Computed values

crystal  space group  case  functional  computed bandgap [eV]  experimental value
ZnBi2SnO6  R3  -  HSE06  4.27  -
Hf2ZrAl6 intermetallic  P6/mmm, no. 191  -  HISS  0.00  -
cesium lithium phosphide (CsLi2P)  R-3m, no. 166  in the unit cell of CsLi2As  r2SCANh  1.51  -
InGa3P3Sb  P3m1, no. 156  -  r2SCAN+SOC  0.00  -
SrYScTe4  P2/m  +0.8% biaxial strain in the (001) plane  HSE06  1.32  -
gallium aluminum nitride (GaAl2N3)  Imm2, no. 44  at 12 gigapascals  LDA  3.30  GaAl2N3 (alloy, P63mc): band gap 4.87 eV (film, optical transmittance and reflectance)
scandium(III) selenide (Sc2Se3)  R-3m, no. 166  -  HSE06+D3  2.10  Sc2Se3 (Fddd): band gap 2.13 eV
Fr2K2OCl2  I4/mmm, no. 139  -  DD-r2SCANH  3.92  -
strontium nickel arsenide (SrNi2As2)  I4/mmm, no. 139  -1.5% biaxial strain parallel to (100)  HSE06  0.00  unstrained SrNi2As2 (I4/mmm): band gap 0 eV (a metal, no gap)
Rb3LuBrCl5  P1, no. 1  -  HSE06  5.96  -
HgHf2Ti  P4/mmm  -  HSE06  0.00  -
rubidium thallium indium chloride (RbTlIn2Cl4)  P2/m, no. 10  +2.4% biaxial strain parallel to (010)  LDA  1.60  -
strontium zinc gallium oxide (SrZnGa2O5)  C2, no. 5  -  evGW@r2SCAN  4.43  -
cesium potassium palladium germanide (CsKPdGe2)  P-6m2, no. 187  -1% biaxial strain parallel to (10-10)  HSE06  0.83  -
barium rhodium vanadium oxide (Ba2RhVO6)  Fm-3m, no. 225  -  AM05  0.19  -
antimony trifluoride (SbF3)  Ama2, no. 40  at 0.5 gigapascals  HSE06+D3  5.63  SbF3 (Ama2) at ambient pressure: optical gap 4.3 eV (UV-vis-NIR absorption edge)